compound	symmetry	system	functional	remark	result	measured
Ge₂PtS₃Se₃	-	isolated sheet, on the lattice of Sn2PtS3Se3	r²SCAN	doubtful	VBM depth below vacuum 6.19 eV	-
MnCo₂	P3̄m1	-	PET-OMat-S (machine-learned potential)	-	V/N 10.2 Å³ per atom	-
CdS	P6₃mc	-	HSE06	-	calculated band gap 2.13 eV	CdS (phase not stated): band gap 2.47 eV (hexagonal, 6mm symmetry)
WC-type MoP	-	-2.25% biaxial strain in the (0001) plane	CHGNet 0.3.0 (machine-learned potential)	without LO-TO splitting	top zone-centre optical mode 246 cm-1	unstrained MoP (P-6m2): highest zone-centre phonon 409 cm⁻¹ (single crystal, Raman at room temperature)
Al₄P₂AsSb	P4̄2m	-3.6% uniaxial strain along [110], other dimensions held	B3PW91	-	calculated minimum direct band gap 1.381 eV	-
Sc₂GaN₃	Cm	-	PBE	-	formation energy from the elements -1.30 eV per atom	-
IrCu2Al3	Fmm2	-	PET-MAD-S 1.6 (machine-learned potential)	-	V/N 13.7 Å³ per atom	-
HfTa	P4/mmm	-	TPSS	-	V/N 19.9 Å³ per atom	-
SnSiGe2	P3m1	+3% uniaxial strain along [11-20], other dimensions held	LDA	-	average DOS within approximately ±0.2 eV of the Fermi level 0.070 states/eV per atom; energy relative to the unstrained structure 7.653 meV per atom; axial stress under uniaxial loading (tensile positive) 3.465 GPa	-
BaSrHfPbO₆	Pmm2	on the lattice of BaSrHfTiO6	vdW-DF2	-	electron band mass 0.32 m₀	-
Cu₂Ni₃Sn₂	Cm	+1.2% biaxial strain in the (100) plane	PBE	-	lattice parameter a 10.81 Å; unit cell dimension b 4.014 Å; cell parameter along the c axis 5.339 Å; volumetric mass density 8.285 g/cm³; mean NN distance 2.427 Å; smallest first-neighbour distance of tin 2.538 Å	-
Cd₃HgZn₂S₆	Cm	+2.4% uniaxial strain along [100]	r²SCAN	-	lattice parameter a 15.36 Å; unit cell dimension b 4.002 Å; cell parameter along the c axis 9.579 Å; volumetric mass density 5.044 g/cm³; mean NN distance 2.430 Å; smallest first-neighbour distance of sulfur 2.350 Å	-
Pb₂Si₃CGe₄	R3m	-	PBEsol	-	average DOS within approximately ±0.2 eV of the Fermi level 0.233 states/eV per atom	-
Li₂HOCl	Pnma	+2.4% biaxial strain in the (001) plane	PBEsol	-	longest center-to-vertex distance in the Li coordination polyhedron 1.947 Å; εzz (z normal to the (001) plane) -2.760 %	-
half-Heusler TiPtSn	-	-	PBEsol	-	lowest optical-branch frequency at the BZ center (negative for an imaginary mode) 184.1 cm-1; mean electronic dielectric constant ε∞ 19.93; directionally averaged long-wavelength refractive index 4.465; signed birefringence (nε − nω) 0.000	-
tetragonal AgGaS₂	-	-	MACE-MPA-0 (machine-learned potential)	-	compression modulus 57 GPa	bulk modulus 60 GPa (isothermal, static compression)
YScInN3	I4mm	-2% biaxial strain in the (100) plane	PBEsol	-	energy relative to the unstrained structure 12.56 meV per atom; mean in-plane normal stress in the tension-positive convention -8.063 GPa	-
TaSi₄C₅	P3m1	+1.5% biaxial strain in the (0001) plane	r2SCAN+rVV10	-	average DOS within approximately ±0.2 eV of the Fermi level 0.233 states/eV per atom	-
OsCo	Pm-3m	on the lattice of FeCo	SCAN	-	average DOS within approximately ±0.2 eV of the Fermi level 0.746 states/eV per atom; average vF 5.998 10⁵ m/s; spin polarization near the Fermi level -45.60 %; largest local spin magnetic moment μ_spin 1.551 μ_B	-
ZrNCl	-	isolated sheet	r²SCAN	-	EA 4.46 eV	-
tetragonal rutile VO₂	-	-	r²SCAN	doubtful	average DOS within approximately ±0.2 eV of the Fermi level 0.814 states/eV per atom	-
MgZnSe₂	R3m	+0.75% biaxial strain in the (0001) plane	PW91	-	calculated minimum direct band gap 1.731 eV	-
2H-WSSe	P6₃mc	-	PBE+D3(BJ)	-	calculated band gap 0.81 eV	WSSe (P3m1): optical gap 1.84 eV (film, 1 layer, photoluminescence band centre)
Sc₄Al₃N₇	Immm	-1.2% biaxial strain in the (001) plane	PBEsol	-	longest center-to-vertex distance in the Al coordination polyhedron 2.158 Å; εzz (z normal to the (001) plane) 0.534 %	-